Computed values

Crystal & Space group & System & Method & Formation energy from the elements [eV atom⁻¹] & experiment \\
\hline
Ruddlesden-Popper Sr$_2$CoO$_4$ & - & - & r2SCAN & -2.30 & - \\
Be$_{11}$B$_2$C$_5$ & P3m1 & - & r²SCAN+rVV10 & -0.22 & - \\
Y$_2$Pt$_3$Al & Immm & - & r2SCAN & -1.25 & - \\
PbC$_6$ClF & P1 & - & r2SCAN & -0.62 & - \\
NaIr$_2$Si$_2$ & I4/mmm & spin polarization neglected & r2SCAN & -0.67 & - \\
K$_4$BaU$_3$O$_{12}$ & Im$\bar{3}$m & - & r²SCAN+rVV10 & -3.02 & - \\
zinc-blende manganese monoselenide & F$\bar{4}$3m & - & HSE06 & -1.07 & MnSe (Fm-3m): formation enthalpy = -154.9 kJ/mol \\
Si$_2$H$_5$O(OH) & P2$_1$ & - & r²SCAN+D4 & -0.79 & - \\
zinc dihydroxide (Zn(OH)$_2$) & Cm & - & r²SCAN+rVV10 & -1.24 & Zn(OH)2 (P212121): formation enthalpy = -642 kJ/mol (298 K) \\
LiMgN & Pnma & - & r2SCAN & -0.78 & - \\
Pt$_3$Tl$_4$Bi$_2$ & I4/mcm & - & r2SCAN & -0.10 & - \\
Nb3Ru5B2 & P4/mbm & - & r2SCAN & -0.52 & - \\
Ra2BaCl6 & P-3m1 & - & r²SCAN+rVV10 & -2.97 & - \\
Y$_2$VO$_4$(AsO$_4$) & I$\bar{4}$m2 & - & r2SCAN & -2.96 & - \\
Ce2MgGe2 & P4/mbm & - & r2SCAN & -0.79 & - \\
TlAlCrF7 & Pc & - & r²SCAN+rVV10 & -3.23 & - \\
Th$_{12}$Co$_6$Zn & Im$\bar{3}$ & - & r2SCAN & -0.09 & - \\
MnTi5Ta2O16 & Pmmm & - & r²SCAN+U & -3.15 & - \\
lutetium oxide bromide (LuOBr) & Pmmn & - & r²SCAN+D4 & -3.15 & - \\
KTl$_2$MoF$_6$ & Fm$\bar{3}$m & - & PBE & -2.19 & - \\
Sr$_2$MnCrO$_6$ & P4/mmm & - & r²SCAN+U & -2.57 & - \\
Ti$_5$Nb$_4$P & Cmcm & - & r2SCAN & -0.32 & - \\
NaAgSe & P4/nmm & - & r2SCAN & -0.67 & - \\
Ni$_6$O$_7$ & C2/m & - & r²SCAN+U & -1.08 & - \\
KCu$_3$S$_3$ & Fmmm & - & r²SCAN+rVV10 & -0.54 & - \\
AuTiS$_2$ & R$\bar{3}$m & - & r2SCAN & -1.06 & - \\
LaAu$_2$Bi & P6$_3$/mmc & - & r2SCAN & -0.79 & - \\
arsenious sulfide (As$_2$S$_3$) & R3c & - & vdW-DF-cx & -0.12 & As2S3 (P21/c): formation enthalpy = -92 kJ/mol (with the value derived for the crystal, at 298 K, by fluorine combustion calorimetry) \\
Eu$_2$Lu$_4$Zn$_3$Al$_3$ & I4/mmm & - & r2SCAN & -0.35 & - \\
Ag$_2$PdBr$_6$ & P$\bar{3}$1c & - & r2SCAN & -0.37 & - \\
AuCl$_{4}$PdRb & P2/c & - & r2SCAN & -1.00 & - \\
SrAc2P2 & P4/nmm & - & r2SCAN & -1.40 & - \\